Simulation summary

rhombohedral CdS (cadmium sulfide) (R3m)
functional: DFT-PBEsol
remark: without LO-TO splitting
top optical phonon: 296 cm-1
expt.: CdS (F-43m): highest zone-centre phonon = 246 cm⁻¹ (film, 4.1 nm, 100 K, in situ resonant Raman)

Ba2AlNbO6 (Fm-3m), +1.2% uniaxial strain along [111]
functional: DFT (r2SCAN)
energy relative to the unstrained cell: 1.820 meV/atom
uniaxial stress, positive in tension: 3.813 GPa

cubic Ca8N4Se (F-43m)
functional: DFT-PBEsol
hole mass (harmonic mean over directions): 0.981 m_e
shear modulus (Hill average): 11.35 GPa
Young's modulus (Hill average): 31.75 GPa
elastic constant C11: 58.18 GPa
elastic constant C12: 49.66 GPa
elastic constant C44: 21.32 GPa

cubic Ag3HfLiSe4 (P-43m)
functional: DFT-PBEsol
remark: without LO-TO splitting
top optical phonon: 229 cm-1